## Ti₄N [Cmmm, orthorhombic], carbon incorporated on the nitrogen sublattice (C_N), 1 in 6
r²SCAN results
cell parameter a: 6.956 Å
unit-cell parameter b: 6.960 Å
unit-cell edge length c: 3.029 Å
⟨d⟩ from the doped site to its 6 NNs: 2.091 Å
ΔV/V (per-atom volumes): 0.592 %

## CeOBiS₂ [P4/nmm, tetragonal]
PBEsol results
cell parameter a: 3.958 Å
unit-cell edge length c: 13.40 Å
density ρ: 6.792 g/cm³
mean distance to the closest neighbouring atom: 2.533 Å
shortest interatomic distance: 2.330 Å
lab value: a = 4.019, c = 13.573 Å (single crystal, 293 K, single-crystal X-ray diffraction)

## LaAuGa2 [R-3m]
r²SCAN results
cell parameter a: 4.355 Å
unit-cell edge length c: 16.22 Å

## ScInGaN₃ [P3̄m1, trigonal], lead incorporated on the scandium sublattice (Pb_Sc), 1 in 8
r²SCAN results
cell parameter a: 3.186 Å
unit-cell edge length c: 15.46 Å
⟨d⟩ from the doped site to its 6 NNs: 2.348 Å
ΔV/V (per-atom volumes): 1.803 %

## Sr₂Au₃Al₄Sb [P4̄m2, tetragonal]
r²SCAN results
cell parameter a: 4.540 Å
unit-cell edge length c: 10.74 Å

## Co2AgCu4 [R3m], Au substituting for Co (site 1 of 2), 12.5% Au
PBEsol results
cell parameter a: 2.584 Å
unit-cell edge length c: 44.24 Å
⟨d⟩ from the doped site to its 12 NNs: 2.586 Å
ΔV/V (per-atom volumes): 1.999 %

## MgLa₂ [I4/mmm, tetragonal], strontium incorporated on the lanthanum sublattice (Sr_La), 1 in 18
r²SCAN results
cell parameter a: 4.037 Å
unit-cell edge length c: 12.46 Å
⟨d⟩ from the doped site to its 14 NNs: 3.814 Å
ΔV/V (per-atom volumes): 1.522 %

## wolframite-type GaTaO₄, sulfur incorporated on the oxygen sublattice (S_O) (next to 1 Ga and 2 Ta), 6.25% S
HSE06 results
cell parameter a: 4.680 Å
unit-cell parameter b: 5.668 Å
unit-cell edge length c: 5.023 Å
⟨d⟩ from the doped site to its 3 NNs: 2.307 Å
ΔV/V (per-atom volumes): 4.723 %

## CrGaAl₂ [I4/mmm, tetragonal]
r²SCAN results
cell parameter a: 3.791 Å
unit-cell edge length c: 8.142 Å

## chalcopyrite ZnSnAs2 [I-42d], Se substituting for Zn, 1 in 10
r²SCAN results
cell parameter a: 5.889 Å
unit-cell edge length c: 11.86 Å
⟨d⟩ from the doped site to its 4 NNs: 2.765 Å
ΔV/V (per-atom volumes): 1.716 %

## CdZn2SeTe2 [C222]
r²SCAN results
cell parameter a: 4.245 Å
unit-cell parameter b: 7.432 Å
unit-cell edge length c: 9.817 Å

## TaNbCo₄ [P6̄m2, hexagonal]
r²SCAN results
cell parameter a: 4.783 Å
unit-cell edge length c: 7.867 Å

## La₂Ni₃PtGe₄ [C222, orthorhombic], arsenic incorporated on the germanium sublattice (As_Ge) (site 1 of 3), 1 in 12
r²SCAN results
cell parameter a: 5.993 Å
unit-cell parameter b: 5.988 Å
unit-cell edge length c: 9.818 Å
⟨d⟩ from the doped site to its 4 NNs: 2.394 Å
ΔV/V (per-atom volumes): 0.116 %

## Zr₂TiVS₈ [P3̄m1, trigonal]
r2SCAN+D3(BJ) results
cell parameter a: 3.522 Å
unit-cell edge length c: 22.87 Å

## Chevrel-phase Mo₃S₄, oxygen incorporated on the sulfur sublattice (O_S) (4-fold site), 1 in 16
r²SCAN results
cell parameter a: 9.260 Å
unit-cell edge length c: 10.82 Å
⟨d⟩ from the doped site to its 4 NNs: 2.165 Å
ΔV/V (per-atom volumes): -2.097 %

## TaNbRu₄Co₂ [Pmm2, orthorhombic], lead incorporated on the tantalum sublattice (Pb_Ta), 1 in 4
r²SCAN results
cell parameter a: 3.801 Å
unit-cell parameter b: 3.831 Å
unit-cell edge length c: 7.577 Å
⟨d⟩ from the doped site to its 12 NNs: 2.766 Å
ΔV/V (per-atom volumes): 1.186 %

## ScNbCo₄ [F4̄3m, cubic], zinc incorporated on the cobalt sublattice (Zn_Co), 1 in 16
r²SCAN results
cell parameter a: 6.747 Å
⟨d⟩ from the doped site to its 6 NNs: 2.423 Å
ΔV/V (per-atom volumes): 1.314 %

## Cd₃Zn₂Se₂Te₃ [Cm, monoclinic], mercury incorporated on the cadmium sublattice (Hg_Cd) (next to 4 Se), 1 in 9
r²SCAN results
cell parameter a: 7.606 Å
unit-cell parameter b: 4.391 Å
unit-cell edge length c: 18.13 Å
⟨d⟩ from the doped site to its 4 NNs: 2.689 Å
ΔV/V (per-atom volumes): 0.167 %

## Cu₄ZnAl₃ [Pmma, orthorhombic]
r²SCAN results
cell parameter a: 8.443 Å
unit-cell parameter b: 5.555 Å
unit-cell edge length c: 4.368 Å

## SrMoF₆ [R3̄, rhombohedral], antimony incorporated on the molybdenum sublattice (Sb_Mo), 1 in 4
r²SCAN results
cell parameter a: 6.151 Å
unit-cell edge length c: 15.11 Å
⟨d⟩ from the doped site to its 6 NNs: 2.032 Å
ΔV/V (per-atom volumes): -0.825 %

## MgTaN₂ [I4₁/amd, tetragonal]
r²SCAN results
cell parameter a: 4.288 Å
unit-cell edge length c: 8.842 Å
density ρ: 9.530 g/cm³
mean distance to the closest neighbouring atom: 2.144 Å
shortest interatomic distance: 2.144 Å

## SrZn₃ [Pmmn, orthorhombic], magnesium incorporated on the zinc sublattice (Mg_Zn) (site 1 of 2), 4.17% Mg
r²SCAN results
cell parameter a: 4.330 Å
unit-cell parameter b: 6.900 Å
unit-cell edge length c: 6.055 Å
⟨d⟩ from the doped site to its 6 NNs: 2.692 Å
ΔV/V (per-atom volumes): 1.412 %

## YAuGa₆ [P4/mmm, tetragonal], palladium incorporated on the gold sublattice (Pd_Au), 1 in 4
r²SCAN results
cell parameter a: 4.430 Å
unit-cell edge length c: 7.709 Å
⟨d⟩ from the doped site to its 8 NNs: 2.555 Å
ΔV/V (per-atom volumes): -1.016 %

## Ag2W2O7 [P-1]
r²SCAN results
cell parameter a: 6.014 Å
unit-cell parameter b: 7.086 Å
unit-cell edge length c: 7.604 Å
lab value: a = 6.033, b = 7.051, c = 7.735 Å (single crystal, single-crystal XRD, on the paper's own axes)

## Ga₆AlAs₄Sb₃ [P1, triclinic]
r²SCAN results
cell parameter a: 4.156 Å
unit-cell parameter b: 7.181 Å
unit-cell edge length c: 12.44 Å

## In3AlAs4 [P-4m2], Sn substituting for In (site 1 of 2), 1 in 12
r²SCAN results
cell parameter a: 4.254 Å
unit-cell edge length c: 12.04 Å
⟨d⟩ from the doped site to its 4 NNs: 2.679 Å
ΔV/V (per-atom volumes): 1.045 %

## NaBeP [P-6m2], Al substituting for Be, 25% Al
r²SCAN results
cell parameter a: 3.741 Å
unit-cell edge length c: 4.491 Å
⟨d⟩ from the doped site to its 3 NNs: 2.279 Å
ΔV/V (per-atom volumes): 5.133 %

## A15 Mo₃Sn [Pm3̄n, cubic], arsenic incorporated on the tin sublattice (As_Sn), 12.5% As
r²SCAN results
cell parameter a: 5.075 Å
⟨d⟩ from the doped site to its 12 NNs: 2.782 Å
ΔV/V (per-atom volumes): -1.079 %

## SnGe₉ [I4̄m2, tetragonal]
r²SCAN results
cell parameter a: 4.075 Å
unit-cell edge length c: 28.91 Å

## vacancy-ordered double perovskite Rb₂ZrCl₆
r²SCAN results
cell parameter a: 10.22 Å
lab value: a = 10.2 Å (K2PtCl6 type (J1_1))

## Hf₂VTe₆ [P1̄, triclinic], iron incorporated on the vanadium sublattice (Fe_V), 1 in 4
rVV10 results
cell parameter a: 3.913 Å
unit-cell parameter b: 8.316 Å
unit-cell edge length c: 9.044 Å
⟨d⟩ from the doped site to its 6 NNs: 2.724 Å
ΔV/V (per-atom volumes): -0.272 %

## AcZnPO [P4/nmm, tetragonal]
r²SCAN results
cell parameter a: 4.116 Å
unit-cell edge length c: 9.183 Å